Calculated properties

Within r2SCAN+D4, HgAs2 (P-3m1) is found to have an average volume per atom of 27.4 A^3/atom.

Within r²SCAN, VSi17N24 (Pm) is found to have an average volume per atom of 10.5 A^3/atom.

Within HSE06+D3, WS2 (R3m) is found to have an average volume per atom of 16.7 A^3/atom. Experimentally, it has a volume of 17.74 Å³/atom (diffraction).

Within r2SCAN+U, ordered Ba0.875Ca0.125W2O6 (C2/m, #12) is found to have an average volume per atom of 15.3 A^3/atom.

Within r²SCAN, CuCaF5 (C2/c, #15) is found to have an average volume per atom of 13.8 A^3/atom.

Ti5Sb3 (Pnma, #62) was studied in GGA-PBEsol, where its average volume per atom equals 18.4 A^3/atom. In experiments on it, the volume is 19.00 Å³/atom (diffraction).

Within r2SCAN+rVV10, FeSi4P4 (P1, #1) is found to have an average volume per atom of 15.8 A^3/atom.

Bi2Sr2S5 (Pnma, #62) was studied in r2SCAN+rVV10, where its average volume per atom equals 25.9 A^3/atom.

strontium (Fm-3m, #225) was studied in vdW-DF3-opt2, where its average volume per atom equals 51.8 A^3/atom. Experiment gives it a volume of 56.32 Å³/atom (diffraction).

Ti2N2F (I4/mmm, #139) was studied in r²SCAN, where its average volume per atom equals 10.5 A^3/atom.

Within r2SCAN+rVV10, potassium sodium hexafluorosilicate (Pnma, #62) is found to have an average volume per atom of 13.0 A^3/atom. In the lab, it shows a volume of 13.94 Å³/atom (diffraction).

Ag2CuAsSe4 (I-42m) was studied in r2SCAN+rVV10, where its average volume per atom equals 23.9 A^3/atom.

Within r²SCAN, MnFeSi2 (P21) is found to have an average volume per atom of 11.4 A^3/atom.

Within r2SCAN+rVV10, Be7Cd32AgTe40 (I-4, #82) is found to have an average volume per atom of 31.9 A^3/atom.

Mo40B24S (P422) (no spin) was studied in r²SCAN, where its average volume per atom equals 11.8 A^3/atom.

CdAlBiTe (R3m) was studied in HSE06, where its average volume per atom equals 33.5 A^3/atom.